DFT results

| Crystal | Space group | Case | Functional | Remark | Result | observed |
|---|---|---|---|---|---|---|
| orthorhombic Zn₃Co₆Si₂Ge | Cmmm | - | HSE06 | - | volume per atom 11.0 A^3/atom | - |
| Y3NiZn2Al3 | P-62m | - | r2SCAN | - | resistivity ρ at 300 K 49.6 uOhm cm | - |
| hexagonal WNb₄CN₄ | P-6m2 | - | rev-vdW-DF2 | - | calculated Eg 0.00 eV | - |
| rhombohedral titanium(IV) selenide | R3m | - | LDA | - | volume per atom 20.1 A^3/atom | TiSe2 (P-3m1): volume = 21.60 Å³/atom (diffraction) |
| rhombohedral Ca₂AsPS₆ | R3 | -1% biaxial strain in the (0001) plane | rVV10 | - | volume per atom 24.1 A^3/atom | - |
| Mg3IrGa3Ge2 | P-62m | - | mBEEF | doubtful | DOS within ~0.2 eV of EF 0.348 states/eV per atom | - |
| H5NCl2 | Imm2 | - | HSE06+D3 | - | longest H bond length in the first coordination shell 1.338 Å | - |
| rhombohedral Si₃Ge₇ | R3m | - | PBEsol | doubtful: the gap is so narrow that the bands may be inverted | electron effective mass 0.26 mₑ | - |
| tetragonal In₈AgCuAu₂ | I4/mmm | - | MACE-MPA-0 (machine-learned potential) | - | bulk modulus 51 GPa | - |
| orthorhombic PtAuWV | Pmmm | - | revTPSS | - | DOS within ~0.2 eV of EF 0.871 states/eV per atom; mean Fermi speed 3.347 10⁵ m/s | - |
| tetragonal BiSrBaF | P4/nmm | on the lattice of BaCaBiF | HSE06 | - | calculated lowest direct bandgap 1.173 eV | - |
| tetragonal AlGaCu₄TiSc | P4/mmm | - | AM05 | - | volume per atom 13.7 A^3/atom | - |
| trigonal Ag₂NaCsTe₂ | P-3m1 | - | MS-PBEl | - | direction-averaged hole mass mh (harmonic mean) 0.144 mₑ | - |
| trigonal NiPtSi | P3m1 | +2.4% uniaxial strain along [1-100] | PBEsol | - | DOS within ~0.2 eV of EF 0.420 states/eV per atom; Drude plasma energy ħω_p averaged over directions 5.345 eV; ⟨ρλ⟩ (orientational average) 10.81 10⁻¹⁶ Ω m²; strain-induced change in total energy 3.983 meV atom⁻¹; applied uniaxial stress (σ > 0 for tension) 3.972 GPa | - |
| tetragonal gadolinium oxide fluoride | P4/nmm | - | r2SCAN | - | heat of formation -4.00 eV/atom | GdOF (R-3m): formation enthalpy = -1201 kJ/mol (powder, 298 K, oxide melt drop solution calorimetry) |
| tetragonal Nb₄N₅ | I4/m | +0.8% biaxial strain in the (001) plane | PBEsol | - | lowest zone-centre optic mode frequency (negative when imaginary) 125.9 1/cm | - |